First-principles data

Mg2SnTe2Se2 (space group P2) (at a pressure of 6 GPa) was studied in TASK, where its theoretical band gap equals 0.69 eV.
Within PBEsol0, Li4HCl2Br (space group P2/m) is found to have a theoretical band gap of 5.58 eV.
SrY2O4 (space group Cmcm) was studied in PBEsol, where its theoretical band gap equals 3.07 eV. Experimentally, SrY2O4 (Pnma) has a band gap of 6.1 eV (vacuum-ultraviolet reflectance).
Pt7Al (space group Fm-3m) was studied in r2SCAN, where its theoretical band gap equals 0.00 eV.
Within LDA, GeSi2 (space group I41/amd) (-1% uniaxial strain along [100]) is found to have a theoretical band gap of 0.34 eV.
Ga4Al4P3As5 (space group Cm) (with the lattice vectors of In4Al4P3As5) was studied in r2SCAN+D3(BJ)-ATM, where its theoretical band gap equals 1.27 eV.
Within PBEsol, Ag6TeSe6 (space group R-3m) is found to have a theoretical band gap of 0.00 eV.
GaAl2B2N5 (space group R3m) was studied in HSE06, where its theoretical band gap equals 3.87 eV.
Ni3V2O8 (space group Cmce) was studied in HSE06, where its theoretical band gap equals 3.68 eV. Measurements on Ni3V2O8 (Cmce) find a band gap of 2.35 eV (Kagome staircase, commensurate antiferromagnetic state, single crystal, 1.6 K, optical absorption).
Within rev-vdW-DF2, Li2SOH2 (space group Pmn2_1) is found to have a theoretical band gap of 3.21 eV.
InAl2NP2 (space group I-4m2) (+1.5% shear, axes [100] and [001]) was studied in B3LYP, where its theoretical band gap equals 1.55 eV.
Sr3Tl2As4 (space group C2/m) was studied in TASK, where its theoretical band gap equals 0.00 eV.